monoclinic GeP / DD-r2SCANH with spin-orbit coupling / calculated band gap Eg: 1.11 eV [observed: band gap = 0.9 eV]
lead selenide PbSe2 (P-3m1) / r2SCAN+rVV10 / calculated band gap Eg: 0.00 eV
bismuth magnesium scandium oxide Bi16Mg7ScO48 (Fmmm) / r2SCANh / calculated band gap Eg: 0.00 eV
calcium magnesium tantalum oxide Ca7MgTa32O88 (P312) / r2SCAN meta-GGA / calculated band gap Eg: 4.03 eV
CsTeSe3 (P21/c) / r2SCAN meta-GGA / calculated band gap Eg: 1.00 eV
Cs2HfSe3 (Cmcm) / HSE06 hybrid DFT / calculated band gap Eg: 2.37 eV
Gd2OS2 (Pnma) / HSE06 hybrid DFT / calculated band gap Eg: 3.01 eV
sodium mercury oxide Na2HgO2 (I4/mmm) / HSE06 hybrid DFT / calculated band gap Eg: 3.07 eV